DFT results

[r2SCAN+D3(BJ)] VCl2I2 [Cmmm]: ΔEf = -1.09 eV per atom
[DFT (r2SCAN)] WReS6 [P4/mmm] (remark: doubtful: it includes the strain energy of another functional's geometry): ΔEf = 0.16 eV per atom
[DFT (r2SCAN)] Be3CaO4 [I-42m]: ΔEf = -2.73 eV per atom
[DFT (PBEsol)] PtFe [Pm-3m] (remark: not the ground state): ΔEf = 0.00 eV per atom; vs observed: PtFe (P4/mmm): formation enthalpy = -46 kJ/mol (high-temperature direct synthesis calorimetry)
[DFT-LDA] ordered Zn0.5Hg0.5I2 [P-4m2] (remark: doubtful: it includes the strain energy of another functional's geometry): ΔEf = -0.72 eV per atom
[PET-OMat-S (machine-learned potential)] NbSi4C5 [I-4m2]: ΔEf = -0.07 eV per atom
[DFT (PBE)] GaCu2InO4 [P-3m1]: ΔEf = -1.16 eV per atom
[SevenNet-l3i5 (machine-learned potential)] VPb3 [Pm-3n]: ΔEf = 0.46 eV per atom
[PW91] LuAlO3 (lutetium orthoaluminate) [I4/mcm] (remark: doubtful: it includes the strain energy of another functional's geometry): ΔEf = -3.32 eV per atom
[DFT (PBEsol)] Y2Sc2AlN5 [R3m] (remark: doubtful: it includes the strain energy of another functional's geometry): ΔEf = -1.73 eV per atom
[DFT (PBE)] Bi2O2Te (bismuth oxytelluride) [I4/mmm]: ΔEf = -0.85 eV per atom
[DFT-LDA] Ru2IrNiSi8 [P2/m] (remark: doubtful: it includes the strain energy of another functional's geometry): ΔEf = -0.41 eV per atom
[rev-vdW-DF2] WPI [P-6m2]: ΔEf = 0.22 eV per atom
[PBE+U] Eu2FeO3 [C2/c]: ΔEf = -2.49 eV per atom
[MACE-MPA-0 (machine-learned potential)] Ti2TaWN4 [P3m1]: ΔEf = -1.09 eV per atom
[SCAN] ReSSe [P-3m1] (remark: doubtful: it includes the strain energy of another functional's geometry): ΔEf = -0.13 eV per atom